C6H10O3 (C2/c): calculated and measured properties

Volume: calculated: r2SCAN+rVV10 7.74 Å³/atom | measured: 8.58 Å³/atom (293 K, diffraction)